DFT-r2SCAN predicts that Cr₇In₂Fe₂S₁₆ (Pm) has a site magnetic moment (max.) of 3.52 Bohr magnetons and a magnetic energy difference ΔE = E_other − EFM (lowest-energy other order) of -56 meV per magnetic atom.
DFT-r2SCAN gives Cd₅Pt₂Gd (Amm2) (remark: the magnetic order is undecided) a site magnetic moment (max.) of 7.07 Bohr magnetons, a saturation magnetization of 0.00 T, a Fermi-level spin polarization magnitude of 0.0 % and a magnetic energy difference ΔE = E_other − EFM (lowest-energy other order) of -3 meV per magnetic atom.
DFT-r2SCAN gives Fe₃VTi₂C (I4₁/amd) a site magnetic moment (max.) of 2.49 Bohr magnetons, a saturation magnetization of 0.64 T, a Fermi-level spin polarization magnitude of 17 % and a magnetic energy difference ΔE = E_other − EFM (lowest-energy other order) of 158.6 meV per magnetic atom.
DFT-PBE predicts that U5Ge3Si (P63/mcm) has a site magnetic moment (max.) of 1.26 Bohr magnetons, a saturation magnetization of 0.00 T, a Fermi-level spin polarization magnitude of 0.0 % and a magnetic energy difference ΔE = E_other − EFM (lowest-energy other order) of -16 meV per magnetic atom.
DFT-PBE predicts that MoRbF₆ (P4₂/mcm) has a site magnetic moment (max.) of 0.51 Bohr magnetons, a saturation magnetization of 0.00 T and a magnetic energy difference ΔE = E_other − EFM (lowest-energy other order) of 0.0 meV per magnetic atom.
DFT-r2SCAN predicts that niobium(IV) pyrophosphate (P1̄) (remark: the magnetic order is undecided) has a site magnetic moment (max.) of 0.49 Bohr magnetons, a saturation magnetization of 0.08 T and a magnetic energy difference ΔE = E_other − EFM (lowest-energy other order) of 0.0 meV per magnetic atom.
DFT-r2SCAN predicts that Mn₆CdO₈ (Fm3̄m) has a site magnetic moment (max.) of 3.99 Bohr magnetons, a saturation magnetization of 0.66 T, a Fermi-level spin polarization magnitude of 35 % and a magnetic energy difference ΔE = E_other − EFM (lowest-energy other order) of -50 meV per magnetic atom.
DFT-PBE predicts that MnCo₂S₄ (Imma) has a site magnetic moment (max.) of 2.67 Bohr magnetons, a saturation magnetization of 0.17 T and a Fermi-level spin polarization magnitude of 21 %.
r²SCAN+U gives CrRb₃TeF₅ (C2/m) a site magnetic moment (max.) of 2.35 Bohr magnetons, a saturation magnetization of 0.00 T and a magnetic energy difference ΔE = E_other − EFM (lowest-energy other order) of -1 meV per magnetic atom.
DFT-r2SCAN gives NpGe₂ (C2/c) a site magnetic moment (max.) of 3.76 Bohr magnetons, a saturation magnetization of 0.00 T, a Fermi-level spin polarization magnitude of 0.0 % and a magnetic energy difference ΔE = E_other − EFM (lowest-energy other order) of -18 meV per magnetic atom.
DFT-r2SCAN predicts that MnThH₃ (P4/mmm) has a site magnetic moment (max.) of 2.40 Bohr magnetons, a saturation magnetization of 0.00 T, a Fermi-level spin polarization magnitude of 0.0 % and a magnetic energy difference ΔE = E_other − EFM (lowest-energy other order) of -17.2 meV per magnetic atom.
DFT-PBE gives EuNiSi3 (I4mm) a site magnetic moment (max.) of 6.59 Bohr magnetons, a saturation magnetization of 0.94 T, a Fermi-level spin polarization magnitude of 35 % and a magnetic energy difference ΔE = E_other − EFM (lowest-energy other order) of 5 meV per magnetic atom.
DFT-r2SCAN gives PdSbO4 (I41md) a site magnetic moment (max.) of 0.66 Bohr magnetons, a saturation magnetization of 0.17 T, a Fermi-level spin polarization magnitude of 99 % and a magnetic energy difference ΔE = E_other − EFM (lowest-energy other order) of 13 meV per magnetic atom.
DFT-r2SCAN predicts that Mn₃CaC₄ (P4̄3m) has a site magnetic moment (max.) of 2.44 Bohr magnetons, a saturation magnetization of 0.81 T, a Fermi-level spin polarization magnitude of 93 % and a magnetic energy difference ΔE = E_other − EFM (lowest-energy other order) of 97.3 meV per magnetic atom.
r²SCAN+U+rVV10 gives V₂Li₇O₂Br₉ (Immm) a site magnetic moment (max.) of 1.53 Bohr magnetons, a saturation magnetization of 0.00 T and a magnetic energy difference ΔE = E_other − EFM (lowest-energy other order) of -7 meV per magnetic atom.
r²SCAN+U predicts that MnLi₂I₄ (I4̄2m) (remark: the magnetic order is undecided) has a site magnetic moment (max.) of 4.54 Bohr magnetons, a saturation magnetization of 0.23 T and a magnetic energy difference ΔE = E_other − EFM (lowest-energy other order) of 0.0 meV per magnetic atom.
r²SCAN+rVV10 gives Ba2NiF6 (I4/mmm) a site magnetic moment (max.) of 1.66 Bohr magnetons, a saturation magnetization of 0.00 T and a magnetic energy difference ΔE = E_other − EFM (lowest-energy other order) of -81 meV per magnetic atom. In the lab, it shows an ordered moment of 1.9 μB (tetragonal, for Ni, 4.2 K).
DFT-PBE gives IrMn₃Si (P2₁3) a site magnetic moment (max.) of 3.00 Bohr magnetons, a saturation magnetization of 0.44 T, a Fermi-level spin polarization magnitude of 24 % and a magnetic energy difference ΔE = E_other − EFM (lowest-energy other order) of -143 meV per magnetic atom. Experimentally, IrMn3Si (P213) has an ordered moment of 2.97 μB (for Mn, 10 K, neutron powder diffraction).
r²SCAN+U gives OsCrCa₂O₆ (R3̄) a site magnetic moment (max.) of 2.28 Bohr magnetons, a saturation magnetization of 0.00 T and a magnetic energy difference ΔE = E_other − EFM (lowest-energy other order) of -173 meV per magnetic atom.
DFT-r2SCAN gives CrScB₄ (Pbam) a site magnetic moment (max.) of 1.43 Bohr magnetons, a saturation magnetization of 0.00 T, a Fermi-level spin polarization magnitude of 0.0 % and a magnetic energy difference ΔE = E_other − EFM (lowest-energy other order) of -167 meV per magnetic atom.
DFT-r2SCAN gives NiFeLaGe₂ (I4̄m2) a site magnetic moment (max.) of 2.68 Bohr magnetons, a saturation magnetization of 0.00 T, a Fermi-level spin polarization magnitude of 0.0 % and a magnetic energy difference ΔE = E_other − EFM (lowest-energy other order) of -30 meV per magnetic atom.
DFT-PBE gives Os₂GdSi₂B (P4/mmm) a site magnetic moment (max.) of 6.85 Bohr magnetons, a saturation magnetization of 0.00 T, a Fermi-level spin polarization magnitude of 0.0 % and a magnetic energy difference ΔE = E_other − EFM (lowest-energy other order) of -8 meV per magnetic atom.
DFT-r2SCAN predicts that L12 TiCo3 (Pm-3m) has a site magnetic moment (max.) of 1.33 Bohr magnetons, a saturation magnetization of 0.71 T and a Fermi-level spin polarization magnitude of 93 %.
DFT-r2SCAN gives Co₂MgLiH₆ (P4/mmm) a site magnetic moment (max.) of 0.88 Bohr magnetons, a saturation magnetization of 0.00 T, a Fermi-level spin polarization magnitude of 0.0 % and a magnetic energy difference ΔE = E_other − EFM (lowest-energy other order) of -53 meV per magnetic atom.